formula	symmetry	case	functional	remark	result	experiment
Cu2InGaO4	P-3m1, No. 164	-1% biaxial strain in the (10-10) plane	DFT (PBE)	-	calculated electronic band gap 0.39 eV	-
Mo2S3Se	P3m1, No. 156	-	PBE+D3(BJ)	-	static k value 13.5	-
SrCaPCl	P4/mmm, No. 123	-	WC	-	GH 30.58 GPa; modulus of elasticity (Hill average) 74.55 GPa; elastic modulus C11 72.51 GPa; elastic modulus C12 31.31 GPa; elastic modulus C13 11.41 GPa; elastic modulus C33 155.2 GPa	-
Mg4S3Te	Pm	+0.75% uniaxial strain along [010]	PW91	-	effective mass of electrons 0.23 m₀	-
SbTaSe4	Cmmm, No. 65	-	DFT (PBE)	-	mean atomic volume 27.8 Å³ per atom	-
Sc7InN8	R-3m, No. 166	-	DFT (PBE)	-	mean atomic volume 11.7 Å³ per atom	-
In6Se7	P21/m	+1% uniaxial strain along [100]	DFT (PBEsol)	-	calculated electronic band gap 0.00 eV	unstrained In6Se7 (P21/m): band gap = 0.73 eV (300 K, microtransmittance)
In3AlN4	C2/m, No. 12	+1% uniaxial strain along [010]	DFT (PBE)	-	longest center-to-vertex distance in the In coordination polyhedron 2.438 Å; strain averaged over the two transverse directions -0.225 %	-
GaAlP2	R3m, No. 160	+3.6% biaxial strain in the (0001) plane	PET-OMAD-S (machine-learned potential)	-	mean atomic volume 21.4 Å³ per atom	-
rock-salt aluminum arsenide	-	-3% biaxial strain in the (001) plane	DFT (PBE)	-	density of states N(E) averaged over approximately EF ± 0.2 eV 0.355 states/eV per atom; Fermi-surface average of vF 7.422 10⁵ m/s; average in-plane stress (tensile positive) -6.531 GPa	-
HfGeSi4N8	Pm, No. 6	+2.25% uniaxial strain along [010]	MACE-MPA-0 (machine-learned potential)	-	elastic strain energy 6.019 meV/atom; stress along the uniaxial loading direction (positive for tension) 7.080 GPa	-
ZrGeSb	P4/nmm, No. 129	+1.5% shear strain between [100] and [001]	DFT (PBE)	-	density of states N(E) averaged over approximately EF ± 0.2 eV 0.365 states/eV per atom; elastic strain energy 1.065 meV/atom; shear stress component 1.069 GPa	-
Cu2InAlSe4	P-3m1, No. 164	+0.75% uniaxial strain along [11-20]	DFT (PBE)	-	reciprocal of the direction-averaged inverse hole effective mass 0.627 m₀; elastic strain energy 0.180 meV/atom; stress along the uniaxial loading direction (positive for tension) 0.364 GPa	-
ilmenite-type nickel titanate	-	+2.4% uniaxial strain along [1-100], other dimensions held	DFT (PBE)	-	magnetic moment 0.40 μB per atom	unstrained NiTiO3 (R-3): saturation moment per atom = 0.446 μB (in a saturating field, 1.5 K, pulsed-field magnetisation)
Sr2ZrTiO6	Fm-3m, No. 225	-1% uniaxial strain along [001]	DFT (PBE)	-	mean atomic volume 13.2 Å³ per atom	-
SnSi4C2Ge3	Cm	+1% uniaxial strain along [001]	GFN1-xTB (tight binding)	-	mean atomic volume 18.2 Å³ per atom	-
In5AlAs6	Cm, No. 8	-	r2SCAN meta-GGA	-	ρ 5.296 g/cm³; average distance from each atom to its closest neighbor 2.579 Å; a-axis lattice constant 18.57 Å; b-axis length 4.268 Å; c-axis lattice parameter 8.540 Å; lattice parameter β (conventional cell) 103.3 deg	-
Ag9In2Bi	P2/m	-	MACE-MPA-0 (machine-learned potential)	doubtful	incompressibility 67 GPa	-
cubic barium zirconate	Pm-3m, No. 221	+2.25% uniaxial strain along [001]	PBEsol+SOC	-	effective mass of electrons 0.50 m₀	-
wurtzite aluminum nitride	-	-1.5% biaxial strain in the (11-20) plane	DFT (PBE)	-	lowest q = 0 optical phonon frequency ν_opt (minus sign if imaginary) 236.6 cm-1; direction-averaged optical dielectric constant 4.505; directionally averaged long-wavelength refractive index 2.123	unstrained AlN (P63mc): electronic permittivity = 4.6, refractive index = 2.15 (at 413.3 nm)
TiNb2TaC4	P2/m	+1.2% biaxial strain in the (100) plane	DFT (PBE)	-	mean atomic volume 11.2 Å³ per atom	-
InSnTe2	P4/mmm, No. 123	-	TPSS	-	density of states N(E) averaged over approximately EF ± 0.2 eV 0.422 states/eV per atom; Fermi-surface average of vF 5.842 10⁵ m/s	-
rock-salt indium nitride	Fm-3m, No. 225	-	SCAN	-	Poisson's ratio (Voigt–Reuss–Hill average) 0.260; isotropic aggregate VP 6.376 km s⁻¹; transverse elastic wave velocity in the polycrystal 3.631 km s⁻¹; Debye temperature ΘD from the average sound velocity 517.7 K	InN (P63mc): Debye temperature = 660 K (calorimetric, fit over narrow temperature range, heat capacity Debye fit)
karrooite (magnesium dititanate)	Cmcm, No. 63	-2% biaxial strain in the (100) plane	optB88-vdW	doubtful	effective mass of electrons 1.76 m₀	-